Simulation summary

Task: estimate the DFT (PBEsol) result for a free-standing 2D crystal of ordered Cd0.5Zn0.5F2.
Answer: conduction band minimum below the vacuum level 4.84 eV

Q: What does DFT (PBE) give for zinc-blende AlSb?
A: The ρ_calc is 4.081 g/cm^3, the nearest-neighbor distance averaged over all atoms is 2.699 angstrom, the unit-cell edge length a is 6.232 angstrom and the average of the 4 shortest interatomic distances from the Sb site is 2.699 angstrom.
In the lab, AlSb (F-43m) shows a density of 4.26 g/cm³ (cubic, 298 K) and a = 6.136 Å (sphalerite, 298 K).

Task: estimate the PBE+D3(BJ) result for CaH2O2 (P-3m1) (under biaxial strain of -1.5% in the (0001) plane).
Answer: ε(0) 10.6

Q: What does DFT-LDA give for ordered Ta0.75Nb0.25C (C2/m) (under biaxial strain of +1% in the (001) plane)?
A: The atomic volume is 10.9 Å³/atom.

Task: estimate the SevenNet-0 (machine-learned potential) result for Sr2NbRuO6 (P4/mbm).
Answer: highest Γ-point phonon frequency of the simulation cell 703.9 cm-1 and energy per atom referenced to the I4/m atomic arrangement 17.75 meV/atom

Q: What does vdW-DF-C09 give for ordered AlAs0.75Sb0.25 (Amm2)?
A: The atomic volume is 24.8 Å³/atom.

Task: estimate the Stillinger-Weber (force field) result for cubic ZnS (+2.4% [111] uniaxial strain).
Answer: total energy per atom referenced to zero strain 2.199 meV/atom and uniaxial stress σ (positive in tension) 1.340 GPa

Task: estimate the DFT (PBE) result for a free-standing 2D crystal of ordered SnS0.5Se1.5 (remark: doubtful).
Answer: valence band maximum below the vacuum level 6.18 eV

Task: estimate the DFT (PBEsol) result for BaLiTeF (P4/nmm) (-0.8% biaxial strain in the (110) plane).
Answer: strain perpendicular to the (110) plane 0.666 %

Task: estimate the DFT (r2SCAN) result for pyrochlore Bi2Os2O7.
Answer: atomic volume 12.7 Å³/atom

Q: What does PBE+D3(BJ) give for CaCO3 (Pnma) (under biaxial strain of +1% in the (010) plane) (remark: doubtful)?
A: The harmonic mean of the directional hole effective masses is 2.927 m_e.

Q: What does MACE-MPA-0 (machine-learned potential) give for SrZrO3 (R3m)?
A: The energy relative to the Amm2 phase is 0.69 meV/atom.

Q: What does DFT (PBE) give for Cu3Au-type PtNi3?
A: The atomic volume is 12.2 Å³/atom.

Q: What does DFT-LDA give for Sr2WMoO6 (Fm-3m) (remark: doubtful)?
A: The electron spin polarization in an energy window around EF is 6.49 %.

Task: estimate the PET-MAD-S 1.6 (machine-learned potential) result for anatase TiO2 (+1.2% [001] uniaxial strain).
Answer: atomic volume 11.4 Å³/atom
Experimentally, unstrained TiO2 (I41/amd) has a volume of 12.01 Å³/atom (diffraction).

Q: What does DFT (PBE) give for W4N3 (I4/mmm) (remark: doubtful: it includes the strain energy of another functional's geometry)?
A: The ΔHf is 0.09 eV per atom.

Task: estimate the DFT (PBE) result for HfSi3O8 (P2) (under biaxial strain of -0.75% in the (001) plane) (remark: doubtful).
Answer: harmonic mean of the directional hole effective masses 1.894 m_e

Task: estimate the SevenNet-0 (machine-learned potential) result for BaZrO3 (I4/mcm) (-1% uniaxial strain along [001]) (remark: doubtful).
Answer: lowest zone-centre optic mode frequency (negative when imaginary) -39.47 cm-1

Task: estimate the DFT (r2SCAN) result for LaYNb2O8 (P2) (under biaxial strain of +1.5% in the (100) plane).
Answer: theoretical E_gap 3.83 eV

Task: estimate the DFT (PBE) result for MgZn3O4 (P3m1).
Answer: ΔHf -1.75 eV per atom

Task: estimate the PET-OMat-S (machine-learned potential) result for BaSrTi2O6 (P4/mmm) (+1% [001] uniaxial strain).
Answer: atomic volume 12.8 Å³/atom

Q: What does DFT (PBE) give for FeSi-type RuGe (remark: doubtful: the gap is so narrow that the bands may be crossed or inverted)?
A: The theoretical E_gap is 0.13 eV.
Experiment gives it a band gap of 0.15 eV (B20 cubic, ceramic, electrical resistivity).

Q: What does PET-MAD-S 1.6 (machine-learned potential) give for Cs2CuBiI6 (P4/mmm)?
A: The arithmetic mean of the Voigt and Reuss shear moduli is 9.84 GPa, the E_VRH is 25.44 GPa, the elastic stiffness coefficient c11 is 40.43 GPa, the elastic stiffness coefficient c12 is 10.63 GPa, the elastic stiffness coefficient c13 is 12.69 GPa and the elastic stiffness coefficient c33 is 31.78 GPa.

Q: What does DFT (r2SCAN) give for CaSrZrSnO6 (F-43m)?
A: The atomic volume is 13.6 Å³/atom.

Task: estimate the DFT-LDA result for a free-standing 2D crystal of WSe2 (in-plane uniaxial ε = +6%, ⊥ shortest lattice translation).
Answer: theoretical E_gap 0.00 eV

Q: What does MACE-MPA-0 (machine-learned potential) give for monoclinic LaBO3?
A: The atomic volume is 13.3 Å³/atom.
Experimentally, it has a volume of 12.86 Å³/atom (diffraction).

Task: estimate the PBE+U result for Cd6MnO8 (Fm-3m).
Answer: magnetic moment 0.20 μB per atom

Task: estimate the DFT (PBEsol) result for Co2AgCu2 (C2/m) (+1% [001] uniaxial strain).
Answer: maximum first-shell Co–neighbour separation r_max 2.893 angstrom and average strain perpendicular to the loading direction -0.402 %

Task: estimate the DFT (PBE) result for Mo2CoNi (P4/mmm) (remark: doubtful).
Answer: near-Fermi-level density of states (DOS, window half-width ≈ 0.2 eV) 1.448 states/eV per atom and mean Fermi velocity ⟨vF⟩ 2.581 10⁵ m/s

Task: estimate the DFT (PBE) result for AlGa2P3O12 (C2) (+3% uniaxial strain along [010], other dimensions held).
Answer: nearest-neighbor distance averaged over all atoms 1.589 angstrom, smallest first-neighbour distance of phosphorus 1.538 angstrom and maximum first-shell P–neighbour separation r_max 1.549 angstrom

Task: estimate the HSE06@PBE result for Si3Ge2Sn (Imm2) (under biaxial strain of +0.5% in the (001) plane).
Answer: theoretical lowest direct bandgap 0.764 eV

Task: estimate the PET-OMat-S+D3(BJ) (machine-learned potential) result for BiSbSTe2 (R3m) (remark: without LO-TO splitting).
Answer: ω_max(Γ) 209 cm-1